Simulation summary

- MnPtNiIn in F-43m: PET-OMat-S (machine-learned potential) lowest optical phonon at the zone centre (negative if imaginary) 100.1 cm⁻¹
- TiVGa5 in Pmc21, +1% biaxial strain in the (010) plane: PBEsol density of states within about 0.4 eV of the Fermi level 0.491 states/eV per atom
- matlockite-type YOCl, -1.5% biaxial strain in the (001) plane: PBEsol lattice constant a 3.806 Å, lattice constant c 6.727 Å, density 4.784 g/cm³, mean distance to the nearest neighbour 2.481 Å, shortest distance from Cl to its first shell of neighbours 3.013 Å, longest distance from Cl to its first shell of neighbours 3.806 Å [expt.: unstrained YOCl (PbFCl type, P4/nmm): a = 3.903, c = 6.597 Å]
- In2Ga3Al3N8 in Cm, +1% uniaxial strain along [001]: PBE (remark: doubtful: the differences between the cells may be largely numerical noise or rounding) hole mass (harmonic mean over directions) 0.518 m_e
- BeCd2ZnSe4 in Pm, +0.75% biaxial strain in the (100) plane: PBE longest distance from Cd to its first shell of neighbours 2.654 Å, strain normal to the (100) plane -0.449 %
- ordered Mg0.5Zn0.5O in P3m1: PBEsol formation energy -2.08 eV/atom
- cubic BaSnO3 in Pm-3m: PBE volume 14.5 Å³/atom [expt.: volume 13.87 Å³/atom (diffraction)]
- Hf2Zr2TiN5 in Immm, -2% biaxial strain in the (010) plane: PBEsol density of states within about 0.2 eV of the Fermi level 0.313 states/eV per atom, energy relative to the unstrained cell 19.91 meV/atom, mean in-plane stress, positive in tension -14.84 GPa
- HfSnS4 in P-3m1, +0.8% biaxial strain in the (0001) plane: PBE+D3(BJ) lowest optical phonon at the zone centre (negative if imaginary) 24.14 cm⁻¹
- Ba2TiSnO6 in P4/mmm: PET-OMat-S+D3(BJ) (machine-learned potential) volume 13.6 Å³/atom
- wurtzite InSb in P6_3mc, +1% biaxial strain in the (0001) plane: PET-OMAD-S (machine-learned potential) (remark: without LO-TO splitting) highest zone-center phonon 170 cm-1 [expt.: unstrained InSb (F-43m): highest zone-centre phonon 184.8 cm⁻¹]
- Li6CdIn5 in P3m1, -2.4% biaxial strain in the (0001) plane: PBE (remark: doubtful) density of states within about 0.4 eV of the Fermi level 0.134 states/eV per atom
- Ag3TaSe2Te2 in Cmm2: PBEsol density 6.393 g/cm³, mean distance to the nearest neighbour 2.572 Å, lattice constant a 8.511 Å, lattice constant b 9.038 Å, lattice constant c 6.198 Å, mean distance from the Ag site to its 6 nearest neighbours 2.806 Å
- YP in Fm-3m: optB86b-vdW bulk modulus 90 GPa
- Cr2Ga in I4/mmm, on the lattice of Cr2Al: LDA density of states within about 0.2 eV of the Fermi level 0.867 states/eV per atom, mean Fermi velocity 2.723 10⁵ m/s
- Cr3PO7 in R3m: PBEsol lowest optical phonon at the zone centre (negative if imaginary) -114.6 cm⁻¹
- MnFe2Ni3P2 in C2: PBE largest spin moment on one atom 2.330 μB
- ordered Hf0.25Ti0.75O2 in Immm, +3.6% biaxial strain in the (001) plane: r2SCAN (remark: doubtful) electron effective mass 0.94 m_e
- ScGe2BiSe5 in P3m1, -1% biaxial strain in the (0001) plane: rev-vdW-DF2 (remark: doubtful: the average over energy may be far from the value at the Fermi level itself, and can even change the other way) density of states within about 0.2 eV of the Fermi level 0.240 states/eV per atom
- CsMoO3 in Pm-3m, on the lattice of CsMoF3: LAK density of states within about 0.2 eV of the Fermi level 0.326 states/eV per atom, spin polarisation near the Fermi level 21.01 %, largest spin moment on one atom 0.409 μB
- Mg5Zn2O7 in C2/m: WC (remark: doubtful: it includes the strain energy of another functional's geometry) formation energy -2.59 eV/atom
- Cr3SnP in P-42_1m: r2SCAN+rVV10 (remark: doubtful) density of states within about 0.2 eV of the Fermi level 0.453 states/eV per atom, spin polarisation near the Fermi level 45.76 %, largest spin moment on one atom 3.095 μB
- PtS2 in P-3m1, +2% biaxial strain in the (0001) plane: MACE-MPA-0+D3(BJ) (machine-learned potential) energy relative to the unstrained cell 9.271 meV/atom, mean in-plane stress, positive in tension 4.121 GPa
- Ta2W3VC6 in Cm, -1% biaxial strain in the (010) plane: PET-MAD-S 1.6 (machine-learned potential) volume 10.5 Å³/atom
- AlBN2 in P-4m2, +2% biaxial strain in the (100) plane, other dimensions held: HSE06@PBE calculated smallest direct gap 4.352 eV
- Sr2HfTiO6 in P4/mcc: PBEsol (remark: doubtful) hole mass (harmonic mean over directions) 2.030 m_e
- D019 Mg0.75Cd0.25: PET-MAD-S 1.6 (machine-learned potential) volume 21.4 Å³/atom
- ordered Si0.875Ge0.125 in P-43m, -2.4% biaxial strain in the (001) plane: PET-MAD-S 1.6 (machine-learned potential) volume 19.9 Å³/atom
- CaIn2Se4 in Aem2: PBEsol (remark: doubtful) hole mass (harmonic mean over directions) 0.916 m_e
- MnBiSbTe4, sheet: HSE06 calculated band gap 1.26 eV
- CdGe2SnO5 in P3m1: rVV10 density 5.585 g/cm³, mean distance to the nearest neighbour 2.133 Å, lattice constant a 3.361 Å
- KCr3O8 in C2/m, +1% uniaxial strain along [001]: PBEsol volume 14.9 Å³/atom [expt.: unstrained KCr3O8 (C2/m): volume 14.89 Å³/atom (diffraction)]